According to PBEsol, trigonal ZrVInC in P3̄m1, trigonal has a phonon-limited resistivity at 300 K of 48.5 μΩ cm. According to PBEsol, orthorhombic CaLaPdCu in Amm2, orthorhombic has a phonon-limited resistivity at 300 K of 30.6 μΩ cm. At the PBEsol level, tetragonal SrAuCuSi₂ in I4̄m2, tetragonal shows a phonon-limited resistivity at 300 K of 12.7 μΩ cm. According to PBEsol, monoclinic Ti₂Mo in C2/m, monoclinic has a phonon-limited resistivity at 300 K of 48.7 μΩ cm. According to r2SCAN, monoclinic TaTiW₂ in P2/m, monoclinic has a phonon-limited resistivity at 300 K of 16.6 μΩ cm. As measured, ZrAs (P63/mmc) has a resistivity of 393 μΩ cm (powder, 300 K, four-lead). According to PBEsol, TiP-type ZrAs in P63/mmc has a phonon-limited resistivity at 300 K of 30.9 μΩ cm. According to PBEsol, trigonal HfTiInN in P3̄m1, trigonal has a phonon-limited resistivity at 300 K of 31.8 μΩ cm. At the PBEsol level, Nb3Mo3Ge2Si in P-62m shows a phonon-limited resistivity at 300 K of 61.4 μΩ cm. At the PBEsol level, trigonal barium disilicide in P3̄m1, trigonal (-2.25% equibiaxial strain in (112̄0)) (remark: doubtful: two programs disagree under PBEsol) shows a phonon-limited resistivity at 300 K of 27.7 μΩ cm. According to r2SCAN, orthorhombic NbZr₃Ga₂ in Fmm2, orthorhombic has a phonon-limited resistivity at 300 K of 42.1 μΩ cm. According to r2SCAN, Zr4NiSi in I422 has a phonon-limited resistivity at 300 K of 99.6 μΩ cm. At the PBEsol level, tetragonal WRu₂Pt in P4/mmm, tetragonal shows a phonon-limited resistivity at 300 K of 10.4 μΩ cm.